DFT results

- W2Mo2S3Se5 (space group No. 8), +2% biaxial strain parallel to (100), zero out-of-plane strain: r²SCAN+D3(BJ) hole conductivity effective mass (directional harmonic mean) 0.759 m_0, strain energy 11.84 meV per atom, half-trace of the in-plane stress tensor (compression negative) 4.820 GPa
- PtCuAl4 (space group No. 97): MACE-MPA-0 (machine-learned potential) average volume per atom 15.6 Å^3/atom
- MoSiC2 (space group No. 115): PBEsol E_form 0.41 eV atom⁻¹
- WReSeTe3 (space group P3m1): optB88-vdW (remark: doubtful: it includes the strain energy of another functional's geometry) E_form 0.09 eV atom⁻¹
- Cd2SSe (space group No. 156), P3m1 ordering, 50% unlike pairs: RPBE+D3 (remark: doubtful: it includes the strain energy of another functional's geometry) configurational energy relative to the ordered P3m1 structure containing 33% unlike pairs -0.329 meV per atom
- tetragonal strontium nickel molybdate, uniaxial strain ε = +1% along [100]: PBEsol largest local magnetic moment (spin contribution) 1.545 μ_B [experiment: unstrained Sr2NiMoO6 (I4/m): ordered moment = 1.92 μB (for Ni, 2 K, neutron powder diffraction)]
- Ge2Sn3Si3 (space group No. 160): PBEsol average volume per atom 25.9 Å^3/atom
- W3Mo5N8 (space group No. 164): r²SCAN average volume per atom 10.1 Å^3/atom
- Ge3Si (space group C2/m), +1.6% biaxial strain in the (100) plane: PBEsol (remark: without LO-TO splitting) maximum zone-center phonon frequency (no LO-TO splitting) 430 cm^-1
- WO3 (space group Pm-3m): r²SCAN (remark: doubtful: it includes the strain energy of another functional's geometry) relative energy E_rel (reference: P4/nmm structure) 33.62 meV per atom
- BAl3P2As2 (space group No. 156): HSE06 calculated minimum direct band gap 1.410 eV
- kesterite CZTS, shear strain of +3.38% between the [100] and [001] directions: PBE strain energy 3.012 meV per atom, shearing stress 1.402 GPa